1. SrCaSi (Pnma): DD-r²SCANH with spin-orbit coupling calculated band-gap energy 0.98 eV
2. gamma-Mg2SiO4: DFT (r2SCAN) calculated band-gap energy 5.99 eV; vs expt.: Mg2SiO4 (forsterite, Pnma): band gap 8.4 eV (single crystal)
3. orthorhombic Mg2Ag5Al (Pbam): DFT (r2SCAN) calculated band-gap energy 0.00 eV
4. orthorhombic NbTe3 (Cmcm): r²SCAN+D4 calculated band-gap energy 0.00 eV
5. trigonal Fe8PtGa7Te8O48 (P312): hybrid DFT (HSE06) calculated band-gap energy 0.90 eV
6. Sr24Ca7CdO32 (R3m), no spin: PBE0 calculated band-gap energy 4.96 eV
7. monoclinic BiIn3S6 (P21/m): hybrid DFT (HSE06) calculated band-gap energy 2.34 eV
8. CaSnO3 (Pnma): DFT (r2SCAN) calculated band-gap energy 3.25 eV; vs expt.: optical gap 4.44 eV (at an unstated temperature)
9. orthorhombic perovskite CaTiO3: r²SCAN+rVV10 calculated band-gap energy 2.83 eV; vs expt.: band gap 3.5 eV (orthorhombic perovskite)
10. Tl2BeSiTe4 (I-42m): hybrid DFT (HSE06) calculated band-gap energy 0.83 eV
11. monoclinic Na2ZrO3 (C2/m): hybrid DFT (HSE06) calculated band-gap energy 6.10 eV
12. gamma-CuBr: hybrid DFT (HSE06) calculated band-gap energy 2.20 eV; vs expt.: band gap 3.05 eV (zinc blende, 298 K)
13. tetragonal Ag2SeF6 (P42/mnm): hybrid DFT (HSE06) calculated band-gap energy 4.13 eV
14. Ag2HgSiSe4 (I-42m), start: HSE06: GW (G0W0 from HSE06) calculated band-gap energy 1.17 eV
15. tetragonal Rb2HgSnTe4 (I-42m): HSE06+D3 calculated band-gap energy 1.20 eV
16. tetragonal ZnBeGe2N4 (I-4): hybrid DFT (HSE06) calculated band-gap energy 3.83 eV
17. Cu2ZnGeSeS3 (Cm): hybrid DFT (HSE06) calculated band-gap energy 1.39 eV
18. triclinic Ag4Ta7NbF48 (P1): hybrid DFT (HSE06) calculated band-gap energy 3.23 eV
19. hexagonal YInO3 (P63cm): DD-RSH-CAM with spin-orbit coupling calculated band-gap energy 4.73 eV; vs expt.: band gap 3.8 eV (powder, diffuse reflectance edge)
20. rhombohedral SrPb3S4 (R-3m): hybrid DFT (HSE06) calculated band-gap energy 1.44 eV
21. spinel CdFe2O4 (Fd-3m): hybrid DFT (HSE06) calculated band-gap energy 3.39 eV; vs expt.: band gap 2.3 eV (n-type electrode)
22. scheelite-type SrMoO4 (I41/a): DD-r²SCANH with spin-orbit coupling calculated band-gap energy 6.64 eV
23. orthorhombic Mg4Te3S (Pmm2), start: r²SCAN: GW (G0W0 from r²SCAN) calculated band-gap energy 3.52 eV
24. tetragonal Sr4Hf3O10 (I4/mmm): r²SCAN+rVV10 calculated band-gap energy 4.30 eV
25. DyAsO4 (I41/amd): r²SCAN+rVV10 (remark: 4f levels left out) calculated band-gap energy 4.83 eV
26. monoclinic Cu2GeS3 (Cc): hybrid DFT (HSE06) calculated band-gap energy 1.24 eV; vs expt.: band gap 1.59 eV (exciton photoluminescence)
27. tetragonal CuGa2AsSe2 (I-4m2): HSE06+D3 calculated band-gap energy 1.04 eV
28. monoclinic Pd(NO3)2 (P21/c): r²SCAN+rVV10 calculated band-gap energy 1.84 eV
29. CsCl-type ScZn: DFT (PBEsol) calculated band-gap energy 0.00 eV
30. tetragonal Ag16Zn8TiSi7Se32 (I-4): hybrid DFT (HSE06) calculated band-gap energy 2.03 eV
31. monoclinic Ag8In8Te7Se8I (C2): HSEsol calculated band-gap energy 0.00 eV
32. thortveitite-type Mg2As2O7 (C2/m): hybrid DFT (HSE06) calculated band-gap energy 5.58 eV